Compound	Symmetry	System	Functional	Remark	Cell volume per atom [Å3/atom]	measured
rhombohedral AlB2N4Sc	R3m, no. 160	-	PBEsol	-	9	-
zinc blende Sn0.5Ge0.5	-	at 3 GPa	PBEsol	-	27	-
orthorhombic Al4MoTi	Amm2, no. 38	-	EAM (force field)	doubtful: it relaxed to a cell whose proportions differ from the given one's by over 8%	17	-
trigonal AgCo2Rh	P3m1, no. 156	-	AM05	-	13	-
hexagonal ordered PdTe0.5Se0.5	P-6m2, no. 187	-	PBEsol	-	23	-
orthorhombic AuNi5Zn6	Pmmm, no. 47	-	LDA	-	12	-
rhombohedral thallium bismuth disulfide	R-3m, no. 166	-1.2% uniaxial strain along [11-20]	PBEsol	-	26	unstrained TlBiS2 (R-3m): volume 26.59 Å³/atom (295 K, diffraction)
orthorhombic Eu2Ge3HoRh2	Cmcm, no. 63	-	PBE+U	-	22	-
La2O2Te	I4/mmm	-2% biaxial strain in the (001) plane	PBE	-	22	unstrained La2O2Te (I4/mmm): volume 22.13 Å³/atom (diffraction)
monoclinic Al2As5Ga2In	Cm, no. 8	+2% biaxial strain in the (001) plane	PBE	-	25	-
rhombohedral BaMo6S8	R-3, no. 148	+1.6% biaxial strain in the (0001) plane	PBEsol	-	19	unstrained BaMo6S8 (R-3): volume 19.54 Å³/atom (177 K, diffraction)
4H-carborundum	P6_3mc, no. 186	-	PBE	-	11	SiC (R3m): volume 10.36 Å³/atom (diffraction)
orthorhombic Ba2CaNb3O9	Cmmm, no. 65	-	PBEsol	-	13	-
orthorhombic ordered W0.5Mo0.5O3	Cmm2, no. 35	at 3 GPa	PET-OMAD-S (machine-learned potential)	-	14	-
trigonal strontium magnesium niobate	P-3m1, no. 164	+1% uniaxial strain along [11-20]	PBE	-	13	-
Mn2AgAl	P4/mmm	no spin	LDA	-	12	-
orthorhombic Al4Co6NbTa	Pmm2, no. 25	-	PET-OMat-S (machine-learned potential)	-	13	-
Zn2STe	P-4m2	-	PET-OMAD-S (machine-learned potential)	-	23	-
tetragonal N2ScY	P4/mmm, no. 123	-	PBE	-	13	-
hexagonal AlAu2Sn	P-6m2, no. 187	-	PBEsol	-	20	-
monoclinic CoGeNiSi	Pm, no. 6	-	PET-OMat-S (machine-learned potential)	-	13	-
SiGe	R3m	+1% biaxial strain in the (11-20) plane	PBE	-	22	-
trigonal Al6AsP5	P3m1, no. 156	-	PBE	-	21	-
orthorhombic NbO4V	Cmmm, no. 65	+1% biaxial strain in the (010) plane	PBEsol	-	11	-